Computed values

tetragonal SrSnO3 (I4/mcm), V on Sn's site by HSE -> (+/0) CTL above the VBM 1.87 eV, (+/0) CTL below the CBM 1.61 eV, (0/−) CTL above the VBM 2.92 eV, (0/−) CTL below the CBM 0.56 eV
AlAs, Geᵢ diffusion, zinc-blende, q = +2 by HSE -> three-dimensional diffusion barrier 1.66 eV
In₂AsP (P4̄m2, no. 115), Cr_In, at the defect's most favorable μ limit by r2SCAN+rVV10 with HSE06 band edges -> E_form at the VBM (q = +1) 1.31 eV, E_form at the VBM (q = 0) 1.54 eV, E_form at the VBM (q = -1) 2.46 eV, E_form at the VBM (q = -2) 4.02 eV
Y₆BSe₃S₂ (C2/m, no. 12), (010) surface plane, SeS-terminated, with 2 Y beneath by r²SCAN -> mean tensile surface stress (τ_11 + τ_22)/2 0.9 N/m
GeP2 (Pbam), Si on P's site, site 4h at 0.11 0.61 0.5 by r2SCAN+rVV10 with HSE06 band edges -> luminescence band width at 300 K for capture of an electron by the defect with charge 0 0.29 eV
CdZnS₂ (Pmc2₁, no. 26), S_Cd, at the defect's most favorable μ limit by r2SCAN with HSE06 band edges (remark: further charges may be stable) -> E_form at the VBM (q = +2) 1.14 eV, E_form at the VBM (q = +1) 1.17 eV, E_form at the VBM (q = 0) 1.91 eV, E_form at the VBM (q = -1) 3.75 eV, E_form at the VBM (q = -2) 5.56 eV
rock-salt HgSe, (110) surface plane, HgSe-terminated, with HgSe beneath by r²SCAN -> mean tensile surface stress (τ_11 + τ_22)/2 0.6 N/m
Ca₄GeSi (R3̄m, no. 166), (011̄5) surface plane, Ca-terminated, with Ge beneath, from the bulk band edges by HSE -> EA 2.71 eV
Ba2Mn0.5Zn0.5ReO6 (Fm-3m), random alloy by r2SCAN+U -> heat of formation -2.54 eV per atom
NdRu₂Ge₂ (I4/mmm, no. 139), (103) surface plane, Ru-terminated, with Ge beneath by r²SCAN -> mean tensile surface stress (τ_11 + τ_22)/2 0.7 N/m
Zr₆ZnBi₂ (P6̄2m, no. 189) by r²SCAN -> volume per atom 22.8 Å3/atom
kesterite Cu₂BeSnSe₄, Al_Sn by HSE -> (0/−) CTL above the VBM 0.06 eV, (0/−) CTL below the CBM 1.14 eV
c-Si, Ge_Si–Pt_Si complex by r²SCAN -> association energy (positive means attraction) for Ge_Si⁰ + Pt_Si²⁺ ⇌ (Ge_Si-Pt_Si)²⁺ -0.05 eV, association energy (positive means attraction) for Ge_Si⁰ + Pt_Si⁺ ⇌ (Ge_Si-Pt_Si)⁺ -0.09 eV, association energy (positive means attraction) for Ge_Si⁰ + Pt_Si⁰ ⇌ (Ge_Si-Pt_Si)⁰ -0.09 eV, association energy (positive means attraction) for Ge_Si⁰ + Pt_Si⁻ ⇌ (Ge_Si-Pt_Si)⁻ -0.16 eV
NbMo7 (P4/mmm), (101) surface, ending in NbMo over 2 Mo by r²SCAN -> work function Φ 3.73 eV
Y₂O₂(CN₂) (P3̄m1, no. 164), (101̄0) surface plane, terminated by half a plane of CN₂, with YO beneath, from the bulk band edges by r²SCAN -> VBM depth below vacuum 5.97 eV
Al₂SbAs (I4̄2d, no. 122), Ni_Al by r2SCAN+rVV10 with HSE06 band edges -> zero-phonon line (ZPL) for electron capture at q = 0 1.19 eV, lattice reorganization energy λ (e⁻ capture, initial q = 0) 0.14 eV, average vibrational quantum for electron capture by a centre of charge 0 28 meV, Huang–Rhys factor (lower bound) for electron capture in the 0 charge state 5.2, classical barrier for nonradiative electron capture in the 0 charge state 1.91 eV, PL peak position for radiative electron capture by the 0 charge state 1.04 eV
4H-AlN, Mg_Al, crystallographic site 2a located at 0, 0, 0 by DD-RSH-CAM (remark: further charges may be stable) -> (0/−) CTL above the VBM 1.42 eV, (0/−) CTL below the CBM 4.91 eV; vs experiment: AlN (wurtzite, P63mc): defect level above the valence band 510 meV (for Mg, acceptor activation energy)
m-LaVO₄, Hᵢ, at the defect's most favorable μ limit by r2SCAN with HSE06 band edges -> E_form at the VBM (q = +1) -2.33 eV, E_form at the VBM (q = 0) 1.48 eV, E_form at the VBM (q = -1) 6.23 eV
anatase TiO2 (I41/amd), K on Ti's site by HSE -> (3+/2+) CTL above the VBM 1.00 eV, (3+/2+) CTL below the CBM 2.67 eV, (−/3−) CTL above the VBM 2.21 eV, (−/3−) CTL below the CBM 1.46 eV
Ni3Cu (P4/mmm), (100) surface, ending in half a plane of Ni over NiCu by r²SCAN -> mean tensile surface stress (τ_11 + τ_22)/2 2.0 N/m
BaMoO3(SeO3) (P21/c), (010) surface, ending in half a plane of O over O, Mo, half a plane of O and Se, from the bulk band edges by HSE -> VBM depth below vacuum 8.65 eV
CaP₇ (P2₁/c, no. 14), (001) surface plane, CaP-terminated, with 2 P beneath, from the bulk band edges by HSE -> EA 3.36 eV
KU₂Se₆ (Immm, no. 71), (013) surface plane, Se-terminated, with Se and Se beneath by r2SCAN+rVV10 -> surface formation energy 0.36 J m-2
La₂Ti₂SiO₉ (C2/m, no. 12), Al_Ti, 4g (0, 0.24, 0) by r2SCAN with HSE06 band edges -> number of unpaired electrons in the +1 charge state 0.00, number of unpaired electrons in the 0 charge state 1, number of unpaired electrons in the -1 charge state 0.00
Ba(AsF₆)F (P1̄, no. 2), Hᵢ by HSE -> (+/−) CTL above the VBM 4.42 eV, (+/−) CTL below the CBM 1.97 eV
Nb₄N₅ (I4/m, no. 87), (001) surface plane, Nb₄N₅-terminated, with Nb₄N₅ beneath by r²SCAN -> mean tensile surface stress (τ_11 + τ_22)/2 4.1 N/m
6H-perovskite Ba₃NiIr₂O₉ by r2SCAN+U -> Fermi-level DOS including spin-orbit effects 0.26 per eV per atom
Hf₃O₃N₂ (Cmcm, no. 63), (010) surface plane, terminated by 2 O, with 2 Hf beneath, from the bulk band edges by HSE -> EA 2.37 eV
ZnS (P63mc), (10-10) surface, ending in Zn7S7 over Zn6S6 by r²SCAN -> surface formation energy 0.98 J m-2
3R-TaSe₂ by r2SCAN+rVV10 -> volume per atom 22.3 Å3/atom; vs experiment: TaSe2 (P63/mmc): volume 21.67 Å³/atom (diffraction)
Na₂Ca₃B₅O₈(SO₄)₂(OH)₂Cl (C2/c, no. 15), La_Ca, 8f site, fractional coordinates 0.09, 0.26, 0.6 by HSE -> (+/0) CTL above the VBM 6.19 eV, (+/0) CTL below the CBM 1.32 eV, (0/−) CTL above the VBM 6.41 eV, (0/−) CTL below the CBM 1.10 eV
Ti₂AlC₀.₂₅N₀.₇₅ (P6₃/mmc, no. 194), randomly substituted solid solution by r²SCAN -> heat of mixing -8.1 meV atom⁻¹, interaction parameter of mixing Ω_mix -0.172 eV per shared site, mass density 4.27 g/cm³, (V − V_Vegard)/V_Vegard -0.1 %